PBEsol+SOC predicts that Fe7Co [I4/mmm] has a density of states within about 0.2 eV of the Fermi level of 0.793 states/eV per atom, a largest spin moment on one atom of 2.460 μB and a largest orbital moment on one atom, in size of 0.077 μB.

MN15-L predicts that KMnC3N3 [Fm-3m] has a magnetic moment of 0.12 μB per atom.

r2SCAN meta-GGA gives Y2AuMg [Fm-3m] a lattice constant a of 7.338 Å, a density of 6.710 g/cm³, a mean distance to the nearest neighbour of 3.177 Å, a shortest distance from Au to its first shell of neighbours of 3.177 Å and a longest distance from Au to its first shell of neighbours of 3.177 Å.

BEEF-vdW gives Pb2CdSnS4 [P4mm] a volume of 26.0 Å³ per atom.

CAM-B3LYP gives KInTe [Cmcm] a computed band gap of 2.52 eV.

HSE06 hybrid DFT gives Cu2AlGaO4 [R-3m] a density of 5.705 g/cm³, a mean distance to the nearest neighbour of 1.881 Å, a lattice constant a of 2.917 Å, a lattice constant c of 34.10 Å and a mean distance from the Cu site to its 2 nearest neighbours of 1.858 Å.

r2SCAN+D3(BJ) gives As2SSe2 [C2/m] a volume of 23.5 Å³ per atom.

DFT (PBEsol) predicts that hcp Cu has a volume of 11.4 Å³ per atom. When Cu (Fm-3m) is measured, the volume is 11.81 Å³/atom (diffraction).

DFT (PBEsol) predicts that YLu2TaO7 [Cmcm] has an electron effective mass of 1.09 electron masses.

DFT-LDA gives Ca5Au4Ga [P4/mmm] (remark: doubtful) a density of states within about 0.2 eV of the Fermi level of 0.690 states/eV per atom.

r2SCAN meta-GGA gives Mn4Hg2S5Se [P3m1] a density of 4.936 g/cm³, a mean distance to the nearest neighbour of 2.476 Å, a lattice constant a of 4.102 Å, a lattice constant c of 19.86 Å and a mean distance from the Mn site to its 4 nearest neighbours of 2.461 Å.

DFT (PBEsol) gives InGa3AsP3 [Amm2] a computed smallest direct gap of 0.493 eV.

r2SCAN+rVV10 gives WPt3S8 [C2/m] a density of 7.460 g/cm³, a mean distance to the nearest neighbour of 2.391 Å, a lattice constant a of 22.02 Å, a lattice constant b of 3.486 Å, a lattice constant c of 6.174 Å and a β of the conventional cell of 105.5 °.

r2SCAN meta-GGA predicts that CaEu2Al6Ge6 [P-31m] (-1.5% biaxial strain in the (0001) plane) has a density of states within about 0.4 eV of the Fermi level of 0.887 states/eV per atom, a spin polarisation near the Fermi level of 90.54 % and a largest spin moment on one atom of 6.478 μB.

PET-OMat-S (machine-learned potential) predicts that Ti2Ir2Co2MgGa [P-4m2] has a volume of 13.9 Å³ per atom.

SevenNet-0 (machine-learned potential) gives CsNa2Sb [R3m] (remark: without LO-TO splitting) a highest zone-center phonon of 159 cm⁻¹.